Computed values

With DFT (LDA), we obtain for the (010) surface plane of Ga3P2As [Imm2, no. 44] (17.5 Å thick) an electron affinity (EA) of 4.51 eV.
With DFT-PBEsol, we obtain for the (10-10) surface plane of KAgBr2 [P-3m1, no. 164] (3.7 Å thick) an electron affinity (EA) of 2.99 eV.
With DFT-HSE06, we obtain for the (001) surface plane of Ru2GeSi [P21, no. 4] (9.7 Å thick) an electron affinity (EA) of 4.51 eV.
With HSE06@PBE, we obtain for the (110) surface plane of B3 AlP (13.6 Å thick) an electron affinity (EA) of 4.38 eV.
With PBEsol+D3(BJ), we obtain for the (010) surface plane of SnSiO4 [Cmmm, no. 65] (13.0 Å thick) an electron affinity (EA) of 5.98 eV.
Calculations on the (110) surface plane of zinc-blende ZnS (15.1 Å thick) with optB88-vdW yield an electron affinity (EA) of 3.98 eV. In experiments on it, the electron affinity is 3.8 eV ((110) face, photoemission ionisation energy minus band gap).
With DFT-PBE, we obtain for the (010) surface of GeSi5 [Imm2] (11.6 Å film, hydrogen-capped) an electron affinity (EA) of 3.65 eV.
Calculations on a sheet of Sn4S3O with DFT-HSE06 yield an electron affinity (EA) of 3.07 eV.
With HSE06@PBE, we obtain for the (11-20) surface plane of NaYAsBr [R3m, no. 160] (16.5 Å thick) an electron affinity (EA) of 2.26 eV.
With DFT-r2SCAN, we obtain for the (010) surface plane of Al5P2As2Sb [Imm2, no. 44] (6.0 Å thick) an electron affinity (EA) of 5.02 eV.
With DFT-PBEsol, we obtain for the (010) surface plane of In3Al2P4Sb [Cm, no. 8] (6.2 Å thick) an electron affinity (EA) of 4.77 eV.
Calculations on the (11-20) surface plane of NaLiCl2 [R-3m, no. 166] (11.3 Å thick) with HSE06@PBE yield an electron affinity (EA) of 1.44 eV.
Calculations on a two-dimensional crystal of PbMnCl2I2 [P2/m, no. 10] (layer number N = 1) with DFT-HSE06 (remark: doubtful: the step to a band edge, which was taken from another method's bands, may not hold here) yield an electron affinity (EA) of 3.15 eV.
Calculations on the (11-20) surface of wurtzite MgO [P63mc] (16.5 Å film) with r2SCAN+D4 yield an electron affinity (EA) of 1.99 eV. As measured, MgO (Fm-3m) has an electron affinity of 1 eV.
With DFT-PBE, we obtain for the (0001) surface of α-quartz SiO2 [P3121] (5.5 Å film) an electron affinity (EA) of 4.27 eV. When SiO2 (amorphous) is measured, the electron affinity is 0.9 eV (300 K, approximate).
With DFT-r2SCAN, we obtain for the (11-20) surface plane of Li2CdZnP2 [R3m, no. 160] (8.4 Å thick) an electron affinity (EA) of 2.94 eV.